First-principles data

Compound & Space group & System & Method & Mean atomic volume [A^3/atom] & experiment \\
\hline
LaFe3Ge & Cm, #8 & - & DFT (r2SCAN) & 17.9 & - \\
FePtF6 & R-3 & - & r²SCAN+U & 12.7 & - \\
Heusler Ru2ZrSn & - & - & DFT (PBE) & 16.9 & - \\
PbF2 & P-3m1, #164 & - & DFT (PBE) & 16.0 & PbF2 (Fm-3m): volume = 17.38 Å³/atom (diffraction) \\
CrMnAs & P4/nmm, #129 & - & DFT (r2SCAN) & 17.7 & - \\
Ca2La3Fe3O12 & P1, #1 & - & DFT (r2SCAN) & 12.4 & - \\
Li3Ca2(CN2)2(N3)3 & C2/m, #12 & - & r²SCAN+rVV10 & 12.4 & - \\
SbI3Cl8 & P-1 & - & r²SCAN+rVV10 & 31.1 & volume = 31.29 Å³/atom (diffraction) \\
BaLaFeO3 & R-3m & - & r²SCAN+U & 19.2 & - \\
Cu2CrSnSe4 & Pm, #6 & - & DFT (r2SCAN) & 21.3 & - \\
Be11SiB2C4 & P-4m2, #115 & - & r²SCAN+rVV10 & 7.3 & - \\
NaAgAs2S4 & P1 & - & DFT (r2SCAN) & 22.5 & - \\
Li3Mg2Ru10Si5 & I4/mmm, #139 & - & DFT (r2SCAN) & 12.4 & - \\
La2NiScO6 & P21/c & - & DFT (r2SCAN) & 12.3 & - \\
CaMnO3 & Pnma, #62 & - & DFT (LDA) & 9.7 & - \\
YMnNi & C2/m, #12 & - & DFT (r2SCAN) & 18.6 & - \\
Cu3Fe(CN)4 & Cm, #8 & - & DFT (r2SCAN) & 15.0 & - \\
KLuS2 & P6_3/mmc, #194 & - & DFT (r2SCAN) & 25.0 & KLuS2 (R-3m): volume = 24.61 Å³/atom (301 K, diffraction) \\
Ag3Fe(AsO4)2 & C2/m, #12 & - & r²SCAN+U & 12.8 & - \\
TbNiSi & Pnma & - & DFT (PBE) & 17.3 & - \\
Cr3Te4 & C2/m, #12 & - & DFT (r2SCAN) & 25.1 & - \\
CoAlO3 & R32, #155 & spin-unpolarized & r²SCAN+U & 8.5 & - \\
Cs2HgPdF6 & Fm-3m, #225 & - & DFT (r2SCAN) & 18.0 & - \\
Cs2Fe(SO4)F2 & P2_1/m, #11 & - & r²SCAN+U & 18.5 & - \\